SrPtO3 (Cmcm, no. 63) by PBEsol (remark: doubtful) => static permittivity 12.7
Ir4P4TeS3 (R3) by PET-OMat-S (machine-learned potential) => bulk modulus 175 GPa
Li4Ba2Ca2Sb3As (Cm, no. 8) by SCAN+rVV10 => hole mass (harmonic mean over directions) 0.201 m_e
ReSeS (P2/m) by r2SCAN (remark: doubtful: it includes the strain energy of another functional's geometry) => energy of formation -0.46 eV/atom
NaBiZr2O6 (Imm2, no. 44) by r2SCAN => volume 13.4 Å³/atom
Ti2Nb4CN5 (P3m1) by PBEsol => volume 10.4 Å³/atom
BAl4As4Sb (I-4m2, no. 119) by r2SCAN => lowest optical phonon at the zone centre (negative if imaginary) 61.61 cm⁻¹
Mg4Si3GeN8 (P1, no. 1), +1.2% uniaxial strain along [010] by HSE06 => theoretical band gap 5.09 eV
CuNb2Sb3 (P-4m2, no. 115), +1.5% uniaxial strain along [001], other dimensions held by PBEsol+DMFT => largest lasting moment of a d shell in the paramagnet 0.193 μB, largest instantaneous moment of a d shell 1.770 μB, mass enhancement of the quasiparticles 1.138
Ti2ZrVGe2 (P-4m2) by HSE06 => density of states within about 0.2 eV of the Fermi level 0.601 states/eV per atom
ScPO4 (P2/c, no. 13) by HSE06 => theoretical band gap 5.30 eV; vs experiment: ScPO4 (I41/amd): optical gap 7.5 eV (powder, exciton peak in VUV luminescence excitation spectrum)
InAuCu2Sn8 (I4/mmm, no. 139) by HSE12s => volume 25.2 Å³/atom
CoAuSn4 (P4/mmm, no. 123) by mBEEF => volume 21.6 Å³/atom
BaSrSn (P4/nmm, no. 129) by PBEsol => mean electron mass 0.64 m_e
MnPd5P (P4/mmm, no. 123) by HSE06 => volume 15.0 Å³/atom
TiTaMo4 (Cmmm, no. 65) by PBEsol => volume 15.7 Å³/atom
In4As2NP (Cm, no. 8), at 0.5 GPa by r2SCAN (remark: without LO-TO splitting) => top optical phonon 462 cm-1
Cd3Te2Se (Cm, no. 8) by LDA (remark: doubtful: it includes the strain energy of another functional's geometry) => energy of formation -0.39 eV/atom
Fr3LuF6 (I4/m) by PBEsol => volume 23.8 Å³/atom
Mo3Ag (Immm, no. 71) by EAM (force field) (remark: doubtful: it relaxed to a cell whose proportions differ from the given one's by over 8%) => bulk modulus 199 GPa
MgCN2 (R-3m, no. 166), +0.5% uniaxial strain along [0001] by r2SCAN => volume 10.8 Å³/atom
CaRh2GaGe (I4mm) by PET-OMat-S (machine-learned potential) => lowest optical phonon at the zone centre (negative if imaginary) 120.9 cm⁻¹
CsSnF2Br (Cm, no. 8), +1.5% uniaxial strain along [010], other dimensions held by PBEsol => lowest optical phonon at the zone centre (negative if imaginary) 45.13 cm⁻¹, mean electronic relative permittivity 3.232, long-wavelength refractive index (mean over directions) 1.798
Cd5ZnTe3SSe2 (Cm, no. 8) by r2SCAN => energy of formation -0.66 eV/atom